Mo4Se5S3 in Cm, -0.5% uniaxial strain along [010]
functional: LAK
direction-averaged hole mass m_h (harmonic mean): 0.855 m₀

trigonal ZnMgO2 in P3m1, +1.5% uniaxial strain along [11-20]
functional: PBE0
computed min. direct gap: 4.184 eV
observed: ZnMgO2 (alloy, P63mc): band gap 4.5 eV (film)

TaNb2N3 in P2/m
functional: AM05
remark: doubtful: it includes the strain energy of another functional's geometry
formation enthalpy: -1.07 eV/atom

trigonal W4Se5Te3 in P3m1, -1.2% biaxial strain in the (0001) plane
functional: GLLB-SC
computed energy band gap: 0.97 eV

tetragonal SnHfCd2O6 in I4/m
functional: vdW-DF-cx
computed min. direct gap: 1.075 eV

tetragonal HfSc2PbO6 in P4/mmm
functional: PBE
ρ: 7.398 g/cm³
mean nearest-neighbour distance: 2.144 Å
length of lattice vector a: 3.944 Å
length of lattice vector c: 8.249 Å
average Pb-site bond length (4 nearest neighbors): 2.789 Å

orthorhombic SiC (carborundum) in Pmma
functional: PBEsol
volume: 10.6 Å³/atom
observed: SiC (R3m): volume 10.36 Å³/atom (diffraction)

LiZnPS4 in I-4
functional: PBEsol
electron band mass: 1.29 m₀

trigonal Al4TeSeS2 in P3m1, +1.5% biaxial strain in the (0001) plane
functional: HSE06
computed energy band gap: 1.30 eV

α-trizinc diphosphide in P42/nmc, -0.8% uniaxial strain along [100]
functional: SevenNet-l3i5 (machine-learned potential)
volume: 18.8 Å³/atom
observed: unstrained Zn3P2 (P42/nmc): volume 18.59 Å³/atom (diffraction)

cubic PbTiO3 in Pm-3m, started as Pm-3m
functional: PBE
computed energy band gap: 1.60 eV

rhombohedral LiNaSb2F12 in R-3m, +1.6% biaxial strain in the (10-10) plane
functional: PBE
length of lattice vector a: 5.704 Å
length of lattice vector c: 29.43 Å
ρ: 2.965 g/cm³
mean nearest-neighbour distance: 1.951 Å
longest Na bond length in the first coordination shell: 2.323 Å
relative change in the (10-10) interplanar spacing: -1.665 %

wurtzite AlN in P63mc, -0.8% uniaxial strain along [0001]
functional: PBE
average lateral strain: 0.164 %

monoclinic Sn2Ge2Se3Te in Pm, +0.8% uniaxial strain along [010]
functional: rev-vdW-DF2
computed energy band gap: 0.35 eV

tetragonal CuNa2CsS2 in P4mm
functional: LDA
formation enthalpy: -0.59 eV/atom

rhombohedral SnCaSe2 in R-3m, +2.25% biaxial strain in the (11-20) plane
functional: SevenNet-l3i5 (machine-learned potential)
total energy per atom referenced to zero strain: 6.586 meV atom⁻¹
average in-plane stress (σ_xx + σ_yy)/2 (tensile > 0): 1.650 GPa